Simulation summary

Formula, Space group, experimental value, Method, Volume [Å³/atom]
cubic copper(II) sulphide, F-43m, "CuS (P63/mmc): volume = 16.96 Å³/atom (295 K, diffraction)", r2SCAN, 17.2